DFT results

WC-type vanadium nitride by PBEsol -> elastic constant C33 954.4 GPa, elastic constant C44 298.2 GPa, Poisson's ratio (Hill average) 0.192, longitudinal speed of sound in a polycrystal 10.68 km/s, transverse speed of sound in a polycrystal 6.596 km/s, elastic Debye temperature 1068 K [lab value: VN (Fm-3m): Poisson's ratio = 0.256 (film, VRH average of measured elastic constants), Debye temperature = 420 K (calorimetric)]
BeZn₃Se₃S in R3m, #160 by GLLB-SC -> mean electron effective mass 0.18 electron masses
Ta2WMn in Pmma by TPSS -> density of states within about 0.4 eV of the Fermi level 0.559 states/eV per atom
Ta₂S, chlorine incorporated on the sulfur sublattice in a sheet, substituted fraction x = 1/8 by r2SCAN (remark: doubtful) -> work function 4.55 eV
HfCo₂Ga in P6₃/mmc, #194, tungsten incorporated on the hafnium sublattice, 25% W doping by PBEsol+DMFT -> largest lasting moment of a d shell in the paramagnet 0.239 μB, largest instantaneous moment of a d shell 1.448 μB
A15 Mo3Ge in Pm-3n by v2-sregTM -> density of states within about 0.4 eV of the Fermi level 0.493 states/eV per atom
MgGa₃ (111) surface in Pm-3m, #221, film 4.8 angstroms in thickness by r2SCAN -> surface energy 0.55 J/m²
BeCd₄S₅ in I-4, #82 by r2SCAN -> lattice constant a 8.929 Å, lattice constant c 5.695 Å
LaIrGeN in P4/nmm, (100) surface, 12.1 Å film by SevenNet-l3i5 (machine-learned potential) -> surface energy 0.97 J/m²
RhCu₄ in I4/m, #87, neutral rhodium-site vacancy, cell size N_atoms = 30 by r2SCAN -> mean outward shift of the defect site's first shell of neighbours -0.042 Å, largest shift of a host atom 0.057 Å
Al2O3 in P21/c, (010) surface, 6.0 Å film by PBEsol -> electron affinity 3.92 eV [lab value: Al2O3 (phase not stated): electron affinity = 1.35 eV]
IrCuZnGa (100) surface in I-4m2, #119, film 7.6 angstroms in thickness by PBEsol -> density of states within about 0.2 eV of the Fermi level 0.401 states/eV per atom
CaNi₂Zn₃ in P6/mmm, #191, iron incorporated on the nickel sublattice, substituted fraction x = 1/12 by PBEsol -> spin polarisation near the Fermi level -7.59 %, net spin moment of the cell 1.075 μB, largest spin moment on one atom 1.739 μB
VMn₃Te₈ in R-3m, #166, two-dimensional structure, 1-layer by vdW-DF-C09 -> work function 4.76 eV
Sc₅ZrIn₄ in P4/mmm, #123 by PBEsol -> lowest optical phonon at the zone centre (negative if imaginary) 51.94 cm⁻¹
Li₃SbNi₂O₆ (010) surface in C2/m, #12, film 4.5 angstroms in thickness by HSE06 -> calculated band gap 3.26 eV
K₂PbSSe in P-1, #2, neutral sulfur-on-selenium antisite, cell size N_atoms = 30 by r2SCAN -> calculated widest gap near the Fermi level 1.499 eV, calculated gap between filled and empty levels 1.499 eV
CaPt₄P₂ in P4₂/mnm, #136, neutral phosphorus-site vacancy, cell size N_atoms = 28 by r2SCAN -> mean outward shift of the defect site's first shell of neighbours 0.076 Å, largest shift of a host atom 0.241 Å
ordered Mg₀.₂₅Cd₀.₇₅Te₀.₂₅Se₀.₇₅ in R3m, #160 by HSE06 -> calculated band gap 1.82 eV
HPbSeBr in C2/m, #12, tellurium incorporated on the bromine sublattice, substituted fraction x = 1/6 by GAM -> calculated widest gap near the Fermi level 1.370 eV, calculated gap between filled and empty levels 0.000 eV
Mg₄ZrAg₅ (110) surface in P4/mmm, #123, film 6.8 angstroms in thickness by HSE06 (remark: doubtful: it includes the strain energy of another functional's geometry) -> surface energy 1.00 J/m²
Co₃Ni₄ in I4/mmm, #139 by r²SCAN+rVV10 -> density of states within about 0.4 eV of the Fermi level 0.939 states/eV per atom, spin polarisation near the Fermi level -71.91 %, largest spin moment on one atom 1.981 μB
SrMgLaIn in F-43m, #216 by PBEsol -> formation energy -0.29 eV per atom
FeIr₂Pd (11-20) surface in R-3m, #166, film 4.0 angstroms in thickness by r2SCAN -> density of states within about 0.2 eV of the Fermi level 0.977 states/eV per atom, spin polarisation near the Fermi level 1.94 %, largest spin moment on one atom 3.111 μB